Calculated properties

## SrCd₂P₂ [P3̄m1]
r²SCAN+SOC results
E_g (r2SCAN+SOC): 1.20 eV
lab value: band gap 1.29 eV (a direct gap, at 298 K, by photoluminescence, on a powder)

## ScMg [P4/nmm]
r²SCAN results
average volume of scandium atoms by Bader partitioning: 19.6 Å³
average volume of magnesium atoms by Bader partitioning: 25.6 Å³

## BaLaAuSe₃ [P2₁/m]
r²SCAN+rVV10 results
E above hull: 53 meV atom⁻¹
cohesive energy (E_coh): 4.83 eV/atom
crystal density: 6.65 g/cm³
formation energy E_f calculated with spin–orbit coupling (SOC): -1.762 eV/atom

## YHfCu₄ [P4/mmm]
r²SCAN results
absorptive part of the interband relative permittivity at 0.5 eV: 27
absorptive part of the interband relative permittivity at 0.75 eV: 22
absorptive part of the interband relative permittivity at 1 eV: 24
absorptive part of the interband relative permittivity at 1.25 eV: 26
absorptive part of the interband relative permittivity at 1.5 eV: 19
absorptive part of the interband relative permittivity at 2 eV: 22

## Mg₃Ag₂Ga₄ [C2/m]
r²SCAN results
shear modulus: 23.5 GPa
Young's modulus: 63.2 GPa
Poisson's ratio σ: 0.34
crystal density: 5.67 g/cm³
bulk modulus B: 63.9 GPa
A^U: 1.6

## C₂₀H₃₄N₄O₈ [P1̄]
r²SCAN+rVV10 results
average volume of carbon atoms by Bader partitioning: 8.0 Å³
average volume of hydrogen atoms by Bader partitioning: 4.7 Å³
average volume of oxygen atoms by Bader partitioning: 17.6 Å³
average volume of nitrogen atoms by Bader partitioning: 14.2 Å³

## C₆H₁₄N₈O₂ [C2/c]
r²SCAN+rVV10 results
ΔE_f: -0.20 eV/atom

## YZr3N4 [Cmmm]
r²SCAN results
V_zz(Y): 1.36 ×10²¹ V/m²
(V_xx − V_yy)/V_zz at the Y site: 0.50

## Cs₂CeSc₂S₆ [C2/m]
r²SCAN+rVV10 results
number of 3p electrons per sulfur atom in filled states: 4.8
barycentre of the filled part of the S 3p band referenced to the valence band edge E_v: -1.42 eV

## Rb₂CeCuF₈ [P1̄]
r²SCAN+U results
ΔE_f: -3.17 eV/atom

## Ba₂ZnMoN₄ [Pmmn]
r²SCAN results
V_zz(Ba): 24.8 ×10²¹ V/m²
(V_xx − V_yy)/V_zz at the Ba site: 0.26
unsigned quadrupole coupling constant (QCC) of Ba: 142 MHz
maximum barium nuclear quadrupole resonance (NQR) frequency: 71.7 MHz
V_zz(Zn): -1.65 ×10²¹ V/m²
(V_xx − V_yy)/V_zz at the Zn site: 0.03

## LiTbW2O8 [P2/c]
r²SCAN results
hole effective mass along [010]: 2.6 m0
m_h* at 12° from [101̄]: 3.0 m0
m_h* at 31° from [101]: 9.5 m0